DFT results

According to r2SCAN+rVV10, the (11-23) surface of NF3 (R3c) (remark: perhaps lowered by a distortion) has a surface energy per unit area of 0.1 J/m^2.

According to r2SCAN+rVV10, monoclinic In11HfSn4O24 (C2) has an elastic shear modulus of 52 GPa and an E-modulus of 140 GPa.

At the r²SCAN level, the (10-12) surface of TaBeSi (P63/mmc) shows a work function Φ of 4.7 eV.

According to r²SCAN, Y3Mg2In11Sn2N18 (P3) has a net magnetization of 0.0 μB/atom.

According to r²SCAN, triclinic ordered AgCdGa0.5Al0.5Te1.5Se1.5 (P1) has a ρ of 5.53 g/cm³, a signed distance to the hull of all other phases (positive above) of 43 meV atom⁻¹ and a cohesion energy of 2.94 eV/atom.

As measured, SnSe (alpha-SnSe, GeS type, orthorhombic Pnma) has a bulk modulus of 31.1 GPa (synchrotron powder XRD in DAC). At the r²SCAN level, π-tin selenide (P213) shows a bulk modulus B of 21 GPa.

At the Boltzmann equation in PET-MAD, on a structure that the potential relaxed and DFT didn't level, trigonal NaSc5Ni4Bi4Te2 (P3m1) (temperature: 300) shows an off-diagonal share of the lattice thermal conductivity at 300 K in an MLIP-based BTE calculation of 3.63 %, a fraction of the scattering of heat-carrying phonons arising from four-phonon (4ph) processes at 300 K in a Boltzmann transport calculation with a machine learning interatomic potential (MLIP) of 7.4 %, a phonon mean-free-path at a normalised accumulated thermal conductivity of 0.5 at 300 K (Peierls–Boltzmann equation, ML interatomic potential) of 29.8 nm, a lattice contribution to the a-axis thermal conductivity at 300 K (MLFF + BTE) of 4.23 W/m·K, a κph,b (300 K, MLIP + BTE) of 4.23 W/m·K and a c-axis κ_lat at 300 K from Boltzmann transport with a machine-learned force field of 1.08 W/m·K.

At the linear response in r2SCAN level, tetragonal Be4BC (P4/mmm) (spin-orbit: if heavy) shows an electron-phonon coupling constant λ of 0.42.